First-principles data

| Crystal | Symmetry | System | Method | Remark | Result | measured |
|---|---|---|---|---|---|---|
| AuIn2Ni2Pd | #65 | - | PET-OMat-S (machine-learned potential) | - | volume 18 Å^3/atom | - |
| C18H10Cl2N2 | #14 | - | r2SCAN+D3(BJ) | - | hole effective mass (harmonic mean over directions) 3.305 m₀ | - |
| 9R perovskite barium metasilicate | - | +0.75% (0001) biaxial strain | rigid-ion Morse (force field) | - | volume 12 Å^3/atom | - |
| Au3Cu | #221 | - | WC | - | mean carrier speed at the Fermi energy 8.289 10⁵ m/s | - |
| AgCl6Rb2Rh | #225 | - | optB86b-vdW | - | me* 0.41 m₀ | - |
| LiNCO | R3m | - | OFR2 | doubtful | hole effective mass (harmonic mean over directions) 1.990 m₀ | - |
| Mg5PdIn2 | I4/mmm | -1% biaxial strain in the (001) plane | r²SCAN | - | volume 20 Å^3/atom | - |
| LaMg2O6Ta | #148 | +3% uniaxial strain parallel to [11-20] | HSE06 | - | computed Eg 5.7 eV | - |
| NiPd2Si4Zr | #6 | +0.75% (100) biaxial strain | MACE-MPA-0 (machine-learned potential) | - | strain energy 1.048 meV atom⁻¹; avg. in-plane stress (+ = tension) 1.518 GPa | - |
| BrGaN | #12 | - | HSE06+BSE | - | ground-state direct-exciton binding energy 0.504 eV; photon energy of the first optically allowed exciton resonance 2.799 eV; n at 589 nm including e–h interaction 2.493 | - |
| AlInPSb | #11 | +1% (001) biaxial strain | r²SCAN | - | lattice parameter a 3.849 angstrom; b lattice parameter 5.020 angstrom; unit-cell edge length c 9.735 angstrom; density ρ 5.243 g/cm³; nearest-neighbor distance averaged over all atoms 2.577 angstrom; shortest Al nearest-neighbour distance 2.390 angstrom | - |
| Cd3ZnS3Te | P3m1 | - | HSE06 | - | computed minimum direct band gap 0.624 eV | - |
| La3Ni2S6 | #139 | +1.2% (001) biaxial strain | HSE06 | - | volume 22 Å^3/atom | - |
| Ge4Nb3Ti3 | #38 | - | r²SCAN | - | electronic density of states near the Fermi level (within about 0.2 eV) 0.361 states/eV per atom | - |
| AgAuCs2P2Rb2 | #5 | shear strain of +2.4% between the [010] and [100] directions | TASK | - | hole effective mass (harmonic mean over directions) 1.836 m₀ | - |
| AgC2N3 (silver dicyanamide) | #63 | - | r²SCAN | doubtful | hole effective mass (harmonic mean over directions) 1.092 m₀ | - |
| C16H4Cl4P4 | #2 | under 1.5 GPa pressure | HISS | - | computed Eg 0.0 eV | - |
| AlGa6N2Sb5 | #8 | - | LDA | doubtful: it includes the strain energy of another functional's geometry | formation energy -0.1 eV atom⁻¹ | - |
| As3Be4Cs | #123 | +1.5% uniaxial strain parallel to [001] | r²SCAN | - | me* 0.37 m₀ | - |
| AuInNi2 | #123 | - | r²SCAN | - | computed Eg 0.0 eV | - |
| IrF4 | Fdd2 | at 2.5 GPa | HSE06 | - | net magnetization 0.2 Bohr magnetons per atom | - |
| C18H16S2 | #14 | under 3 GPa pressure | PBEsol+D3 | - | computed Eg 2.4 eV | - |
| Fe13Ge3 | #221 | -3% uniaxial strain parallel to [111] | PBEsol | - | net magnetization 1.5 Bohr magnetons per atom | - |
| FeO4Sr2 | #139 | parallel spin configuration | r²SCAN | - | electronic density of states near the Fermi level (within about 0.4 eV) 0.131 states/eV per atom; spin polarization near EF 15.73 %; largest single-site spin moment (m_max) 3.233 μ_B | FeO4Sr2 (I4/mmm): ordered moment 2.65 μB (for Fe, 1.8 K, neutron powder diffraction) |